DFT results

- monoclinic Pt2GaGeSe8 (P2/m): r²SCAN+D4 modulus of rigidity (G) 26 GPa, modulus of elasticity in tension 67 GPa
- TaWSe4 (P-3m1), (0001) surface: rVV10 surface energy per unit area 0.2 J/m²
- rhombohedral SrLaScGeO6 (R3): DFT (r2SCAN) magnetic moment per atom 0.0 Bohr magnetons per atom
- (100)-oriented epsilon-Ag3Sn surface (Pmmn): RPBE E_vac − EF 4.3 eV
- Y4BiSb3 (P63/mmc): DFT (r2SCAN) V/N 31 Å³ per atom
- cubic Cs8PdI6 (Fm-3m): r²SCAN+rVV10 formation energy -1.4 eV atom⁻¹
- rhombohedral NaLiSiB3 (R-3m): DFT (r2SCAN) formation energy -0.2 eV atom⁻¹
- trigonal WRu (P-3m1): DFT (r2SCAN) formation energy 0.2 eV atom⁻¹
- (010)-oriented orthorhombic Mn5FeN2 surface (Cmmm): DFT (r2SCAN) E_vac − EF 3.6 eV
- tetragonal BaMgBeAl2N4 (I4/m): an estimate of Ce³⁺'s light (PBEsol ΔSCF and a learned potential's force constants) estimated Ce³⁺ Stokes shift 0.13 eV, estimated spectral width of each of the two luminescence bands of trivalent cerium at 300 K 154 meV
- (001)-oriented orthorhombic Hf3ZrO6 surface (Cmm2): DFT (LDA) surface energy per unit area 1.6 J/m²
- monoclinic Sr3GaSb3 (P2_1/c): r²SCAN+rVV10 magnetic moment per atom 0.0 Bohr magnetons per atom
- trigonal Li18Hf8TiN18 (P-3m1): r²SCANh calculated energy band gap 2.6 eV
- monoclinic CsInBr3 (P2_1/c): HSE06+D3 calculated energy band gap 1.4 eV
- (101)-oriented tetragonal Mg2Cd3TeSe4 surface (I-4m2): r²SCAN+rVV10 surface energy per unit area 0.6 J/m²
- Si4CS6 (F-43m), B on C's site: the study of a defect (r²SCAN+rVV10, against HSE06's band edges, with one trapped carrier's self-interaction removed) defect formation enthalpy at mid-gap EF under the growth conditions most favourable to the defect -0.63 eV